AcRu<sub>2</sub>Si<sub>2</sub> (I4/mmm, #139) | DFT (r2SCAN) | magnetic moment 0.00 μ_B/atom
Bi2Ge3Te6 (R3m) | optB86b-vdW | volume per atom 30.5 Å3/atom; vs experimental value: volume = 28.37 Å³/atom (diffraction)
β-Hg<sub>2</sub>MoO<sub>4</sub> | hybrid DFT (HSE06) | computed band gap E<sub>g</sub> 2.73 eV
KGeBr<sub>3</sub> (Pnma, #62), interstitial H atom (H<sub>i</sub>) | r2SCAN, against HSE06's band edges | donor energy level below the bottom of the conduction band 1.32 eV | energy of the defect's acceptor level (E<sub>VBM</sub> = 0) 0.30 eV | deepest defect level measured from the nearest band edge 0.30 eV | formation energy of interstitial H⁺ with the Fermi level at the valence band maximum 0.69 eV
GaSi<sub>3</sub>Se (R3m, #160) | HSE06+D3 | volume per atom 21.2 Å3/atom
Rh<sub>2</sub>TiAl (I4/mmm, #139), neutral vacant Ti site (Va<sub>Ti</sub>), Ti-rich | DFT (r2SCAN) | defect formation energy 2.74 eV
CO2 (P42/mnm) | r2SCAN+rVV10 | G 6 GPa | Young's modulus of elasticity 14 GPa; vs experimental value: CO2 (solid, Pa-3): Young's modulus = 13.12 GPa (80 K)
BaTiW<sub>29</sub>Al<sub>4</sub>Ge<sub>2</sub>B<sub>32</sub> (Cmmm, #65) | DFT (r2SCAN) | K<sub>0</sub> 207 GPa
Tl<sub>2</sub>Sc<sub>6</sub>Sb<sub>3</sub>Te<sub>6</sub> (P-31m, #162) | DFT-PBEsol | magnetic moment 0.00 μ_B/atom
KGe5P7 (P2/m) | r2SCAN+rVV10 | K<sub>0</sub> 34 GPa
NiCuGe (11-20) surface (P6<sub>3</sub>/mmc, #194), non-spin-polarized | DFT (r2SCAN) | work function Φ 4.83 eV
Ga<sub>2</sub>AlS<sub>4</sub> (P-3m1, #164) | r2SCAN+rVV10 | G 24 GPa | Young's modulus of elasticity 60 GPa
GdZr<sub>6</sub>ReO<sub>16</sub> (I422, #97) | DFT (r2SCAN) | magnetic moment 0.00 μ_B/atom
MgPt2O4(OH)F (P63/m) | DFT (r2SCAN) | ρ 4.96 g/cm³ | energy relative to competing phases 53 meV/atom | cohesive energy 4.43 eV per atom
Na<sub>4</sub>CaPd<sub>15</sub> (P4/mmm, #123) | BEEF-vdW | E<sub>f</sub> -0.15 eV per atom
ErPd₃Si₂ (Imma) | DFT (r2SCAN) | ρ 9.19 g/cm³ | energy relative to competing phases 100 meV/atom | DOS at E<sub>F</sub> 0.46 per eV per atom